- Fe<sub>3</sub>Ir [R-3m], neutral missing iridium atom, calculated in a cell of 32 atoms: r2SCAN+rVV10 density of states within about 0.4 eV of the Fermi energy 0.534 states/eV per atom, spin polarisation near the Fermi level -30.99 %, net spin magnetic moment per cell 74.51 μB, maximum site-projected spin moment 3.073 μB
- C<sub>5</sub>Nb<sub>2</sub>Si<sub>2</sub>Zr [P3m1], substitutional nitrogen on the carbon site (next to 3 Nb and 1 Si), 1 of 20 replaced: r2SCAN meta-GGA density of states within about 0.4 eV of the Fermi energy 0.274 states/eV per atom
- Hf<sub>3</sub>Ni<sub>2</sub>Si<sub>4</sub>Ti [Amm2]: r2SCAN meta-GGA polycrystalline transverse sound velocity 3.413 km/s, Debye temperature from elastic wave velocities 456.4 K
- EuAgSeF [P4/nmm], (101) surface, 11.1 Å film: GGA-PBEsol mean nearest-neighbor separation 2.545 Å, geometric slab thickness excluding atomic radii 10.81 Å, shortest interatomic contact 2.357 Å
- Co<sub>3</sub>Pd [P6<sub>3</sub>/mmc]: MACE-MPA-0 (machine-learned potential) lowest ω<sub>opt</sub>(Γ) (< 0 if imaginary) 90.88 cm-1
- Al<sub>3</sub>AuNi<sub>4</sub> [P4/mmm]: r2SCAN meta-GGA density of states within about 0.4 eV of the Fermi energy 0.467 states/eV per atom
- Pb5SSe3Te [Cm], neutral Se vacancy (site 2 of 3), 30-atom cell, from the pure elements: r2SCAN meta-GGA (remark: doubtful) formation enthalpy 2.4 eV
- Ag<sub>2</sub>Pd (100) surface [Pnma], t<sub>film</sub> = 11.5 Å: r2SCAN+SOC work function φ 4.4 eV
- Cl<sub>5</sub>CsPb<sub>2</sub> (100) surface [Immm], t<sub>film</sub> = 4.3 Å: HSEsol calculated E<sub>g</sub> 4.5 eV [measured: Cl5CsPb2 (I4/mcm): optical gap 4.27 eV (from a direct Tauc plot, at an unstated temperature, by optical absorption, on a thin single-crystal plate)]
- Cs<sub>2</sub>STe<sub>2</sub>Zn<sub>2</sub> (110) surface [C2/m], t<sub>film</sub> = 12.4 Å: GGA-PBEsol EA 1.7 eV
- C<sub>4</sub>OZr<sub>8</sub> [P-4m2], neutral missing zirconium atom (site 1 of 4), 26-atom host supercell, chemical potentials taken from the elemental phases: optPBE-vdW (remark: doubtful: it includes the strain energy of another functional's geometry) formation enthalpy 4.2 eV
- CaPt2GaSi [P4/nmm]: r2SCAN+D3(BJ)-ATM E<sub>f</sub> -1.0 eV atom⁻¹
- Ca2Ag, (10-10) film, about 7 Å thick: optB86b-vdW density of states within about 0.2 eV of the Fermi energy 0.904 states/eV per atom
- IrAl3 [P63/mmc], Pb substituting for Al (3-fold site), 16.7% Pb: GGA-PBEsol density of states within about 0.4 eV of the Fermi energy 0.300 states/eV per atom
- BiPd<sub>4</sub>Pt<sub>4</sub> (110) surface [I4/mmm], t<sub>film</sub> = 12.0 Å: PET-MAD-S 1.6 (machine-learned potential) surface energy 1.9 J/m^2
- Br<sub>2</sub>Cl<sub>2</sub>CuIn<sub>2</sub> [I4/mmm]: HSE06 hybrid DFT calculated E<sub>g</sub> 0.0 eV